Calculated properties

Within MACE-MPA-0 (machine-learned potential), Ba2LaSbO6 (space group C2/m) is found to have a heat of formation of -2.8 eV/atom.
Experiment gives CuPd (Pm-3m) a band gap of 0 eV (metallic, no gap). L10 CuPd (space group P4/mmm) was studied in r²SCAN, where its calculated VBM–CBM gap equals 0.0 eV.
Ca3MnO4 (space group C2/m) (under +0.5% of biaxial strain in the (010) plane ({110} on the underlying cubic axes)) was studied in LDA+U, where its max. atomic spin moment ms equals 4.473 μ_B.
Within DFT-LDA, a neutral S vacancy defect in Zr2CS MAX phase (32-atom cell, from the pure elements) (remark: doubtful: it includes the strain energy of another functional's geometry) is found to have an energy of formation of 4.9 eV.
Within HSE06@PBE, chalcopyrite AgGaS2(110) surface (space group I-42d) (6.1 Å film) is found to have an electron affinity (EA) of 3.9 eV.
LaYO3(11-20) surface (space group P-3m1) (5.6 Å film) was studied in HSE (remark: doubtful: the cell's symmetry or starting geometry may have kept it from a lower structure), where its calculated minimum direct band gap equals 3.515 eV.
NbWMo2 (space group Cmmm) was studied in PET-OMat-S (machine-learned potential), where its mean atomic volume equals 16 A^3/atom.
Ge3Si7 (space group Cm) was studied in GGA-PBE, where its a equals 6.809 Å, its lattice constant b equals 3.933 Å and its length of lattice vector c equals 16.17 Å.
Within PBE0@PBE, YF3(10-10) surface (space group P-3m1) (13.6 Å film) is found to have a calculated minimum direct band gap of 10.31 eV.
A freestanding sheet of Sn4SeS3 (space group Pm) (1 layer) was studied in rev-vdW-DF2, where its electron effective mass m* equals 0.20 m_0.
When Ni (Fm-3m) is measured, the work function is 5.01 eV (outgassed surface, photoelectric threshold). Within DFT-LDA, hcp Ni(0001) surface (space group P6_3/mmc) (11.9 Å film) is found to have an electron work function of 5.5 eV.
Within MS2, a neutral O vacancy defect (6-fold site) in Sr2RuNbO6 (space group I4/m) (30-atom cell) is found to have a near-Fermi-level density of states (DOS, window half-width ≈ 0.4 eV) of 0.259 states/eV per atom, a spin polarization ratio near the Fermi energy of -72.10 %, a net spin magnetization integrated over the cell of 2.998 μ_B and a max. atomic spin moment ms of 1.006 μ_B.
The (11-20) surface of CuCrS2 (space group R3m) (6.9 Å film) was studied in GGA-PBEsol, where its electron work function equals 4.9 eV.
The (001) surface of rock-salt HfN (space group Fm-3m) (11.3 Å film) was studied in revPBE (remark: doubtful: it includes the strain energy of another functional's geometry), where its surface energy equals 1.3 J/m2.
Within r²SCAN+D3(BJ), a sheet of B4N3P (space group R-3m) (3 layers) is found to have a calculated minimum direct band gap of 3.437 eV.
S at the As position in AlIn2P2As (space group I-4m2) (1 in 5) was studied in GGA-PBEsol, where its a equals 4.082 Å, its length of lattice vector c equals 17.54 Å, its mean distance between the dopant and its 4 nearest neighbours equals 2.606 Å and its relative change in volume per atom equals -0.327 %.
Cu3Au-type TaIr3 was studied in GGA-PBE, where its near-Fermi-level density of states (DOS, window half-width ≈ 0.2 eV) equals 0.372 states/eV per atom and its average electron speed at the Fermi level equals 5.932 10⁵ m/s.
Pb at the Hf position in HfTiBN (space group R3m) (1 in 7) was studied in GGA-PBE, where its a equals 3.212 Å, its length of lattice vector c equals 16.10 Å, its mean distance between the dopant and its 6 nearest neighbours equals 2.480 Å and its relative change in volume per atom equals 2.581 %.
Within GGA-PBE, the (100) surface of SrCaH4 (space group Pmn21) (7.5 Å film) is found to have a surface energy of 0.5 J/m2.
Within r²SCAN, Ag substituting for Ni (site 2 of 3) in Pt4Ni3 (space group Cm) (16.7% Ag) is found to have a near-Fermi-level density of states (DOS, window half-width ≈ 0.4 eV) of 0.880 states/eV per atom, a spin polarization ratio near the Fermi energy of -37.99 %, a net spin magnetization integrated over the cell of 6.473 μ_B and a max. atomic spin moment ms of 1.028 μ_B.
A neutral C interstitial defect in RuCuAl4 (space group P4/mmm) (24-atom cell) was studied in r²SCAN, where its near-Fermi-level density of states (DOS, window half-width ≈ 0.4 eV) equals 0.311 states/eV per atom.
Within r²SCAN, SnGe2N4 (space group P2_1/m) is found to have a mean atomic volume of 14 A^3/atom.
RuRh2Co3 (space group P3m1) was studied in GGA-PBE, where its a equals 2.649 Å and its length of lattice vector c equals 12.45 Å.
Cu at the Pd position in Pd2Si (space group Fm-3m) (1 in 16) was studied in r²SCAN (remark: doubtful: the average over energy may be far from the value at the Fermi level itself, and can even change the other way), where its near-Fermi-level density of states (DOS, window half-width ≈ 0.4 eV) equals 0.450 states/eV per atom.